DFT results

magnesium orthostannate in Pbam, orthorhombic
functional: r2SCAN
volume: 11 Å³ per atom

SbAlPAs in R3m, rhombohedral
functional: PBEsol
volume: 26 Å³ per atom

Rb2KTlI4 in P2/m
functional: LDA
volume: 42 Å³ per atom

CoRhTa in P6<sub>3</sub>/mmc, hexagonal, biaxial ε<sub>∥</sub> = -1.5%, (0001) plane
functional: HSE06
volume: 13 Å³ per atom

lithium hexafluorostannate in P-31m, trigonal
functional: PBEsol
volume: 11 Å³ per atom

Mg3ZnSeTe3 in Cm, +0.75% biaxial strain in the (100) plane
functional: HSE06
volume: 31 Å³ per atom

ordered Ta<sub>0.5</sub>Nb<sub>0.5</sub>As in Pc, monoclinic
functional: LDA
volume: 17 Å³ per atom

Sn<sub>2</sub>CdI<sub>4</sub>Br<sub>2</sub> in C2/m, monoclinic
functional: rVV10
volume: 38 Å³ per atom

PbMgCs<sub>2</sub>Se<sub>4</sub> in I-42m, tetragonal
functional: PBEsol
volume: 32 Å³ per atom

LaHf3 in Cmmm
functional: BEEF-vdW
volume: 25 Å³ per atom

lithium metatitanate in Cmmm, orthorhombic
functional: optB86b-vdW
volume: 9 Å³ per atom
lab value: Li2TiO3 (C2/c): volume = 8.86 Å³/atom (diffraction)

In<sub>5</sub>P<sub>2</sub>As<sub>2</sub>Sb in Cm, monoclinic, ε_[100] = +0.8%, uniaxial
functional: PET-OMAD-S (machine-learned potential)
volume: 28 Å³ per atom

Ni<sub>2</sub>Sr<sub>2</sub>Si<sub>5</sub>Ge in Amm2, orthorhombic
functional: r2SCAN+rVV10
volume: 17 Å³ per atom

cuprite dicopper oxide
functional: vdW-DF3-opt1
volume: 13 Å³ per atom
lab value: volume = 12.96 Å³/atom (diffraction)

hexagonal Sb<sub>2</sub>Te in P-3m1, trigonal, biaxial ε<sub>∥</sub> = +0.75%, (10-10) plane
functional: r2SCAN+D3(BJ)
volume: 32 Å³ per atom

InV<sub>3</sub> in P4/mmm, tetragonal
functional: r2SCAN-L
volume: 15 Å³ per atom